At the r²SCAN level, Ti2TcIn in P4/mmm shows a product of λ and the phonons' mean square energy in r2SCAN, with any correction for spin-orbit coupling of 124 meV² and a logarithmic mean energy of the phonons that couple in r2SCAN, with any correction for spin-orbit coupling of 21.9 meV. At the r2SCAN+rVV10 level, Y2ZrO5 in C2/c shows a shear modulus of 60 GPa and a Young's modulus of 159 GPa. At the r2SCAN+rVV10 level, Tb3Ni13B2 in P6/mmm shows a volume of 12.4 Å³ per atom. Measurements on Tb3Ni13B2 (P6/mmm) find a volume of 12.86 Å³/atom (diffraction). At the r2SCAN+rVV10 level, CaV3O5 in Cmcm shows a largest atomic moment of 1.65 μB, a magnetisation of 0.00 T and a lead of parallel spins over the best other order of -129 meV per magnetic atom. At the r2SCAN with the gap of HSE06, with independent particles level, CdVO3 in Pnma shows a film's extinction coefficient k at 365 nm of 0.28 and a film's refractive index n at 365 nm of 2.18. According to r²SCAN, Nb5Si4 in P4_12_12 has a volume of 15.8 Å³ per atom. According to HSE06, Y7Ru2Te2 in Imm2 has an energy of formation of -0.80 eV per atom. At the r²SCAN level, Ca2FeO3Cl in P4/nmm shows a shear modulus of 44 GPa and a Young's modulus of 108 GPa. At the G0W0@r2SCAN, before the exciton level, pyrite-type MgSe2 shows a computed band gap by G0W0, before the exciton of 3.26 eV. According to r2SCAN+rVV10, a (10-14)-oriented Zr2Nb2C3 surface in R-3m has a work function of 3.36 eV. According to r2SCAN+rVV10, CsBeCl3 in R3m has a computed band gap of 5.80 eV. At the G0W0@r2SCAN (with r2SCAN's spin-orbit coupling added) level, Lu2O2Se in P-3m1 shows a computed least direct gap by G0W0 with spin-orbit coupling of 3.57 eV and a computed excess of the least direct gap over the band gap by G0W0 with spin-orbit coupling of 0.09 eV.